1. InAlPSb in R3m, (11-20) surface, 10.7 Å film: HSE06@PBE ionization energy 5.3 eV
2. ZnI2, Br substituting for I in a sheet, 1 in 24: r2SCAN ionization energy 6.3 eV
3. α-SnO in P4/nmm, sheet, 2 layers: LDA ionization energy 4.8 eV [measured: SnO (P4/nmm): ionisation energy = 4.65 eV (film, p-type, measured in air, photoelectron spectroscopy in air)]
4. epsilon-gallium monotelluride, sheet, 1 layer thick: rev-vdW-DF2 ionization energy 5.5 eV [measured: GaTe (C2/m): ionisation energy = 4.95 eV]
5. 3R-MoS2 in R3m, sheet, 4 layers: PBE+D3(BJ) (remark: doubtful) ionization energy 5.1 eV [measured: MoS2 (2H monolayer, P63/mmc): ionisation energy = 6.02 eV (monolayer, UPS)]
6. Bi1 Sb1 Se3 in R3m, No. 160, sheet, 1 layer thick: HSE06@PBE (remark: doubtful) ionization energy 5.9 eV
7. cubic Ag2O in Pn-3m, (111) surface, 10.9 Å film: PBE+D3(BJ) ionization energy 5.0 eV
8. CaI2 in Pnnm, (001) surface, 6.8 Å film: PBEsol ionization energy 5.8 eV
9. diindium trisulfide(0001) in R-3c, No. 167, t_film = 8.9 Å: PBEsol ionization energy 6.7 eV
10. S3 Sb4 Te3, sheet: HSE06@PBE ionization energy 5.2 eV
11. orthorhombic caesium lead bromide(010), t_film = 6.8 Å: PBEsol ionization energy 5.9 eV [measured: CsPbBr3 (Pnma): ionisation energy = 5.8 eV (film)]
12. wurtzite copper monochloride(10-10) in P63mc, No. 186, t_film = 13.2 Å: PBE ionization energy 5.4 eV
13. β-gallium monoselenide in P63/mmc, No. 194, sheet, 1 layer thick: rev-vdW-DF2 ionization energy 6.0 eV [measured: GaSe (P-6m2): ionisation energy = 5.4 eV (ultraviolet photoemission in ultrahigh vacuum)]
14. Al1 As6 Ga3 In2(10-10) in P31m, No. 157, t_film = 6.1 Å: PBEsol ionization energy 5.2 eV
15. pyrite-type zinc diselenide(110), t_film = 8.8 Å: PBE0@PBE ionization energy 6.2 eV
16. trilithium antimonide(110) in Fm-3m, No. 225, t_film = 6.9 Å: HSE06@PBE ionization energy 4.4 eV [measured: Li3Sb (α, Na3As type, P63/mmc): ionisation energy = 3.9 eV (photoemissive threshold)]
17. boron monoarsenide in P63/mmc, No. 194, sheet, 1 layer thick: rev-vdW-DF2 ionization energy 5.1 eV
18. Hf1 S4 Sn1, (110) film, ~8 Å slab cut parallel to the {100} planes of the cubic parent structure: r2SCAN ionization energy 6.4 eV
19. silicon(IV) oxide(110) in I-4, No. 82, t_film = 6.3 Å: r2SCAN ionization energy 8.5 eV [measured: SiO2 (amorphous): ionisation energy = 9.4 eV]
20. CdZnO2 in P3m1, (11-20) surface, 3.4 Å film: PBE ionization energy 5.9 eV
21. Na2LiF3 in P-3m1, (10-10) surface, 5.5 Å film: WC ionization energy 7.2 eV
22. SnSi2CGe2 in Cm, (010) surface, 7.4 Å film: r2SCAN ionization energy 4.8 eV
23. Al1 Ga1 N2(11-20) in R3m, No. 160, t_film = 6.3 Å: HSEsol ionization energy 6.6 eV
24. thallium monochloride(001) in Fm-3m, No. 225, t_film = 16.3 Å: PBEsol ionization energy 5.5 eV
25. B1 Nb1 O4(110) in I41/amd, No. 141, t_film = 4.4 Å: PW91 ionization energy 7.8 eV
26. GST-124 in R3m, No. 160, sheet, 2 ML: r2SCAN+rVV10 (remark: doubtful) ionization energy 4.2 eV
27. Cl4 Mn1 Ni1, sheet: r2SCAN ionization energy 6.5 eV
28. Pt1 Se4 Sn1 in C2/m, No. 12, sheet, 3 ML: PBE ionization energy 5.2 eV
29. WTe2 in R3m, sheet, 1 layer: PBE0@PBE ionization energy 5.2 eV
30. rutile germanium(IV) oxide(100), t_film = 8.9 Å: HSE06@PBE ionization energy 9.8 eV
31. Ga2 Se1 Te1 in R3m, No. 160, sheet, 2 ML: PW91 (remark: doubtful) ionization energy 5.5 eV
32. Bi1 Br1 O4 Sc2, (101) film, ca. 7 Å thick, in the ordered crystal's own setting, outermost O sites occupied by Se: r2SCAN ionization energy 6.5 eV